- LiYF4 in I41/a: PBE+D3 ΔE_f -3.81 eV per atom
- beta-GaS in P63/mmc: optB86b-vdW bulk elastic modulus 34 GPa; vs measured: bulk modulus = 37 GPa
- AlInP2 in I-42d, tetragonal: PBE+D3 ΔE_f -0.39 eV per atom
- Cr23C6 in Fm-3m, cubic: rVV10 ΔE_f -0.03 eV per atom; vs measured: formation enthalpy = -87.2 kcal/mol (298 K)
- Co2MnSn in Fm-3m: r2SCANh ΔE_f -0.09 eV per atom; vs measured: formation enthalpy = -62.5 kJ/mol (give or take 0.029, at 298 K, by direct synthesis calorimetry)
- defect chalcopyrite Ga2HgSe4: BEEF-vdW ΔE_f -0.47 eV per atom
- 2-MnP4: vdW-DF-cx atomic volume 14.3 Å³/atom; vs measured: volume = 14.61 Å³/atom (diffraction)
- NiSc in Pm-3m, cubic: HSE06 unit-cell parameter a 3.153 Å; vs measured: a = 3.171 Å (CsCl type)
- Heusler GaVNi2: r2SCAN unit-cell parameter a 5.752 Å; vs measured: a = 5.806 Å (diffraction)
- (NH4)6Sb4(SO4)3F12 in P3: r2SCAN+rVV10 calculated E_gap 4.57 eV
- CaV2O6 in C2/m: r2SCAN unit-cell parameter a 10.114 Å, lattice parameter b 3.636 Å, length of lattice vector c 7.131 Å, unit-cell angle β 103.50 deg; vs measured: a = 10.049, b = 3.671, c = 7.033 Å (powder XRD, on the paper's own axes)
- Cs3Sb2Br9 in P-3m1, trigonal: r2SCAN+rVV10 cohesive energy (E_c) 2.87 eV per atom
- chalcopyrite CuInS2 in I-42d: HSE06 calculated E_gap 1.29 eV; vs measured: band gap = 1.53 eV (bulk)
- MnP-type PdGe in Pnma, orthorhombic: r2SCAN+D3 ΔE_f -0.43 eV per atom
- 1T-TiSe2: PBE (remark: the same as without the splitting, since it is a metal in PBE) highest phonon frequency as q → 0 including the nonanalytic term 287 cm⁻¹
- Al2Mg3Si3O12 garnet: r2SCAN0 (remark: the highest polar mode's) ω_TO(Γ) 1008 cm⁻¹